formula & space group & functional & result & measured \\
\hline
Al1 C2 Ga3 La2 Mn4 & I4mm, No. 107 & DFT (r2SCAN) & mass density 6.487 g/cm^3; ⟨dNN⟩ 2.365 Å; cell parameter a 5.818 Å; length of lattice vector c 11.46 Å; mean nearest-neighbour (NN) distance of aluminum for a coordination number of 4 2.583 Å; mean nearest-neighbour (NN) distance of gallium for a coordination number of 4 2.577 Å & - \\
B3As2Bi & P3m1 & DFT-PBEsol & mass density 6.884 g/cm^3; ⟨dNN⟩ 2.100 Å; cell parameter a 3.538 Å; length of lattice vector c 8.705 Å; average of the 4 shortest interatomic distances from the Bi site 2.274 Å & - \\
Al2 La1 Si2 & P-3m1, No. 164 & DFT-PBEsol & mass density 3.890 g/cm^3; ⟨dNN⟩ 2.625 Å; cell parameter a 4.212 Å; length of lattice vector c 6.921 Å; average of the 6 shortest interatomic distances from the La site 3.069 Å & - \\
In2 S2 Te1 & Cc, No. 9 & DFT (r2SCAN) & mass density 4.491 g/cm^3; ⟨dNN⟩ 2.507 Å; cell parameter a 12.24 Å; length of lattice vector b 7.474 Å; length of lattice vector c 8.002 Å; conventional unit-cell parameter β 121.6 degrees & - \\
Ag2 At6 Hg1 Li3 & P31m, No. 157 & DFT (r2SCAN) & mass density 5.933 g/cm^3; ⟨dNN⟩ 2.931 Å; cell parameter a 8.442 Å; length of lattice vector c 7.697 Å; average of the 4 shortest interatomic distances from the Hg site 3.201 Å & - \\
Cd1 Hf2 Zn1 & P4/mmm, No. 123 & DFT (r2SCAN) & mass density 11.54 g/cm^3; ⟨dNN⟩ 2.920 Å; cell parameter a 3.087 Å; length of lattice vector c 8.070 Å; average of the 12 shortest interatomic distances from the Cd site 3.087 Å & - \\
Hf1 Rh2 Sc2 & P-3m1, No. 164 & DFT (r2SCAN) & mass density 8.006 g/cm^3; ⟨dNN⟩ 2.748 Å; cell parameter a 4.456 Å; length of lattice vector c 5.719 Å; average of the 11 shortest interatomic distances from the Rh site 2.876 Å & - \\
LaCu2Ni3 & P6/mmm & DFT-PBEsol & mass density 8.640 g/cm^3; ⟨dNN⟩ 2.509 Å; cell parameter a 5.008 Å; length of lattice vector c 3.911 Å; average of the 8 shortest interatomic distances from the Ni site 2.468 Å & - \\
Ga2 Hf1 Ir2 Ti1 Zn2 & P-4m2, No. 115 & DFT (r2SCAN) & mass density 12.17 g/cm^3; ⟨dNN⟩ 2.667 Å; cell parameter a 4.218 Å; length of lattice vector c 6.759 Å; average of the 13 shortest interatomic distances from the Zn site 2.828 Å & - \\
Mn1 O7 P2 Zn1 & C2, No. 5 & DFT-PBEsol & mass density 4.031 g/cm^3; ⟨dNN⟩ 1.634 Å; cell parameter a 6.566 Å; length of lattice vector b 8.392 Å; length of lattice vector c 4.521 Å; conventional unit-cell parameter β 103.3 degrees & - \\
P1 S2 Te1 & P1, No. 1 & rVV10 & mass density 3.173 g/cm^3; ⟨dNN⟩ 2.242 Å; cell parameter a 4.762 Å; length of lattice vector b 6.078 Å; length of lattice vector c 8.803 Å; average of the 3 shortest interatomic distances from the P site 2.180 Å & - \\
Fe4AlGe3 & Im-3m & DFT-PBEsol & mass density 8.528 g/cm^3; ⟨dNN⟩ 2.456 Å; cell parameter a 5.671 Å; mean nearest-neighbour (NN) distance of aluminum for a coordination number of 8 2.456 Å; mean nearest-neighbour (NN) distance of germanium for a coordination number of 8 2.456 Å & - \\
Ag2 H3 Rb1 & Immm, No. 71 & DFT (r2SCAN) & mass density 5.535 g/cm^3; ⟨dNN⟩ 2.065 Å; cell parameter a 3.326 Å; length of lattice vector b 5.201 Å; length of lattice vector c 10.55 Å; average of the 5 shortest interatomic distances from the Ag site 2.197 Å & - \\
Nb1 Ru5 & Cmmm, No. 65 & DFT (r2SCAN) & mass density 11.60 g/cm^3; ⟨dNN⟩ 2.640 Å; cell parameter a 3.826 Å; length of lattice vector b 11.75 Å; length of lattice vector c 3.810 Å; average of the 12 shortest interatomic distances from the Ru site 2.716 Å & - \\
thallous chloride & Cmcm, No. 63 & r²SCAN+rVV10 & mass density 6.773 g/cm^3; ⟨dNN⟩ 2.973 Å; cell parameter a 4.128 Å; length of lattice vector b 11.87 Å; length of lattice vector c 4.799 Å; average of the 5 shortest interatomic distances from the Tl site 3.140 Å & TlCl (cubic, Pm-3m): density 7 g/cm³ (293 K) \\
Ca1 Pb1 Se2 & P4/mmm, No. 123 & DFT (r2SCAN) & mass density 6.000 g/cm^3; ⟨dNN⟩ 3.038 Å; cell parameter a 4.296 Å; length of lattice vector c 6.075 Å; average of the 6 shortest interatomic distances from the Pb site 3.038 Å & - \\
Mg4AlSn & P4/mmm & DFT (r2SCAN) & mass density 2.697 g/cm^3; ⟨dNN⟩ 2.876 Å; cell parameter a 4.715 Å; length of lattice vector c 6.728 Å; average of the 8 shortest interatomic distances from the Al site 2.866 Å & - \\
In1 Na1 Te2 & I4/mcm, No. 140 & DFT-PBEsol & mass density 5.425 g/cm^3; ⟨dNN⟩ 2.986 Å; cell parameter a 8.219 Å; length of lattice vector c 7.124 Å; average of the 10 shortest interatomic distances from the Na site 3.499 Å & a = 8.33 Å \\
Ba2Cu2STeSe & Cm & DFT (r2SCAN) & mass density 5.814 g/cm^3; ⟨dNN⟩ 2.625 Å; cell parameter a 12.59 Å; length of lattice vector b 4.278 Å; length of lattice vector c 7.942 Å; conventional unit-cell parameter β 121.2 degrees & - \\
As1 Au1 Sn1 & R3m, No. 160 & DFT (r2SCAN) & mass density 7.356 g/cm^3; ⟨dNN⟩ 2.484 Å; cell parameter a 4.039 Å; length of lattice vector c 18.72 Å; average of the 4 shortest interatomic distances from the Sn site 2.620 Å & - \\
Cu2 In2 S3 Te1 & C2, No. 5 & DFT-PBEsol & mass density 5.301 g/cm^3; ⟨dNN⟩ 2.371 Å; cell parameter a 12.68 Å; length of lattice vector b 5.670 Å; length of lattice vector c 5.636 Å; conventional unit-cell parameter β 116.2 degrees & - \\
Ca3 Rb1 Sr2 & P4/mmm, No. 123 & DFT-PBEsol & mass density 2.124 g/cm^3; ⟨dNN⟩ 4.014 Å; cell parameter a 4.055 Å; length of lattice vector c 18.11 Å; average of the 14 shortest interatomic distances from the Rb site 4.543 Å & - \\
Ti2MnTl & P4/mmm & DFT (r2SCAN) & mass density 9.012 g/cm^3; ⟨dNN⟩ 2.682 Å; mean nearest-neighbour (NN) distance of thallium for a coordination number of 12 3.036 Å & - \\
Fe2 Mo1 Ni1 Ta2 & C2/m, No. 12 & DFT (r2SCAN) & mass density 12.53 g/cm^3; ⟨dNN⟩ 2.568 Å; cell parameter a 8.368 Å; length of lattice vector b 4.845 Å; length of lattice vector c 4.981 Å; conventional unit-cell parameter β 124.5 degrees & - \\